SrZn2As2 (P-3m1) by PBE -> volume per atom 22.9 Å³ per atom
Ca13Ni2Zn3 (Immm) by r²SCAN -> volume per atom 31.9 Å³ per atom
Li3RuO4 (P2/c) by r²SCAN -> volume per atom 8.9 Å³ per atom [experimental value: volume = 8.96 Å³/atom (293 K, diffraction)]
BaSrSnS4 (Ama2) by r2SCAN+rVV10 -> volume per atom 28.8 Å³ per atom
BaCu2Se2 (I4/mmm) by HSE06 -> volume per atom 21.8 Å³ per atom [experimental value: volume = 21.52 Å³/atom (diffraction)]
CdHfO3 (R-3) by HSE06 -> volume per atom 13.2 Å³ per atom
K2AgSb (Cmcm) by r²SCAN -> volume per atom 34.2 Å³ per atom [experimental value: K2AgSb (C2221): volume = 33.97 Å³/atom (diffraction)]
NaAuTe2 (P4/mbm) by HSEsol -> volume per atom 29.5 Å³ per atom